* orthorhombic Co<sub>4</sub>Ir<sub>3</sub>Ni in C222, #21: DFT-LDA DOS near E<sub>F</sub> (about ±0.4 eV) 1.542 states/eV per atom, spin polarization near the Fermi level -13.37 %, largest atomic spin magnetic moment 1.150 μ_B
* orthorhombic ordered ScZrSi<sub>0.5</sub>Ge<sub>1.5</sub>As<sub>2</sub> in Fmm2, #42: r2SCAN meta-GGA DOS near E<sub>F</sub> (about ±0.4 eV) 0.494 states/eV per atom, highest zone-center phonon frequency of the computed cell 259.0 cm^-1, mixing enthalpy with respect to P4mm ScZrGe<sub>2</sub>As<sub>2</sub> and P4mm ScZrSi<sub>2</sub>As<sub>2</sub> 2.939 meV per atom
* trigonal ordered TaWS<sub>3.5</sub>Se<sub>0.5</sub> in P3m1, #156: HSE06 hybrid DFT DOS near E<sub>F</sub> (about ±0.4 eV) 0.346 states/eV per atom
* In3Al3P5Sb in P3m1: r2SCAN+rVV10 DOS near E<sub>F</sub> (about ±0.4 eV) 0.067 states/eV per atom
* Zr4Se3S in I4mm: LAK DOS near E<sub>F</sub> (about ±0.4 eV) 0.563 states/eV per atom
* tetragonal Ag<sub>4</sub>MgP<sub>2</sub> in P4<sub>2</sub>/mnm, #136: r2SCAN meta-GGA DOS near E<sub>F</sub> (about ±0.4 eV) 0.105 states/eV per atom
* B2 ZnLu in Pm-3m, #221: r2SCAN meta-GGA DOS near E<sub>F</sub> (about ±0.4 eV) 0.623 states/eV per atom, highest zone-center phonon frequency of the computed cell 144.0 cm^-1
* trigonal TiSi<sub>4</sub>TaC<sub>6</sub> in P3m1, #156, under biaxial strain of +1.2% in the (10-10) plane: DFT-LDA (remark: doubtful: the average over energy may be far from the value at the Fermi level itself, and can even change the other way) DOS near E<sub>F</sub> (about ±0.4 eV) 0.186 states/eV per atom
* MgCu2Al in C2/m: DFT-LDA DOS near E<sub>F</sub> (about ±0.4 eV) 0.235 states/eV per atom
* ZrAl3 in R-3m: r2SCAN meta-GGA DOS near E<sub>F</sub> (about ±0.4 eV) 0.395 states/eV per atom, G<sub>Hill</sub> 78.15 GPa, E<sub>VRH</sub> 190.1 GPa, elastic stiffness coefficient c<sub>11</sub> 215.1 GPa, elastic stiffness coefficient c<sub>12</sub> 54.67 GPa, elastic stiffness coefficient c<sub>13</sub> 61.08 GPa [lab value: ZrAl3 (I4/mmm): Young's modulus = 200 GPa (295 K, Berkovich nanoindentation)]
* trigonal ordered NbS<sub>0.75</sub>Se<sub>1.25</sub> in P3m1, #156, under uniaxial strain of -1.2% in the [1-100] direction: r2SCAN+rVV10 DOS near E<sub>F</sub> (about ±0.4 eV) 0.699 states/eV per atom
* orthorhombic Al<sub>6</sub>PdCuSr<sub>2</sub> in Amm2, #38: SCAN+rVV10 DOS near E<sub>F</sub> (about ±0.4 eV) 0.393 states/eV per atom, mixing enthalpy with respect to I4mm SrPdAl<sub>3</sub> and I4mm SrCuAl<sub>3</sub> -0.649 meV per atom